DFT results

compound & space group & system & method & volume per atom [Å³ per atom] & experiment \\
\hline
SnSb4Te7 & P-3m1 & - & LDA & 31 & - \\
Ag$_3$AlS$_4$ & #42 & - & r²SCAN & 22 & - \\
V$_2$WS$_4$Te$_2$ & #156 & - & rev-vdW-DF2 & 20 & - \\
In$_5$GaAl$_2$N$_2$P$_6$ & #8 & uniaxial strain ∥ [001]: +1% & PBEsol & 21 & - \\
ThZrTiO6 & Cm & - & r²SCAN+rVV10 & 14 & - \\
RbTlAu2I4 & I222 & - & LC-ωPBE & 41 & - \\
CaSc2Ni & P4/mmm & - & r²SCAN & 24 & - \\
AgAu$_5$Sn$_4$Sb$_4$ & #2 & pressure: 4 GPa & r²SCAN & 23 & - \\
HgB$_4$O$_7$ & #63 & - & PBEsol & 8 & - \\
CoCuO$_4$ & #109 & pressure: 8 GPa & MACE-MPA-0 (machine-learned potential) & 9 & - \\
Ti4AlC2N3 & R3m & - & PET-OMat-S (machine-learned potential) & 10 & - \\
GeS & Imma & at 6 GPa & rev-vdW-DF2 & 22 & GeS (Pnma) at ambient pressure: volume 20.54 Å³/atom (diffraction) \\
GaAlPAs & #156 & -1.5% isotropic strain within the (0001) plane & PBEsol & 21 & - \\
Ti2NbVO8 & P2/m & +0.5% biaxial strain in the (001) plane & PBEsol & 11 & - \\
SnBi$_2$ZrO$_6$ & #146 & - & r²SCAN & 15 & - \\
BePb$_3$S$_4$ & #121 & - & PET-OMat-S (machine-learned potential) & 29 & - \\
TiCr$_2$RuC$_2$ & #194 & - & PBEsol & 10 & - \\
wurtzite CdO & P63mc & +1% uniaxial strain along [11-20] & PBEsol & 16 & unstrained CdO (Fm-3m): volume 12.94 Å³/atom (diffraction) \\
Ga5As2Sb3 & I-4m2 & +2.4% uniaxial strain along [110] & r²SCAN & 27 & - \\
Cd$_2$Si$_2$Sb$_3$P & #5 & - & PBEsol & 27 & - \\
CS$_2$ & #136 & - & LDA & 23 & - \\
NiAgSn6 & P3 & - & PBEsol & 24 & - \\
Ru$_2$NiAl$_2$ & #107 & - & PBEsol & 13 & - \\
ScAg$_2$O$_4$ & #88 & +2% isotropic strain within the (001) plane & PBEsol & 12 & - \\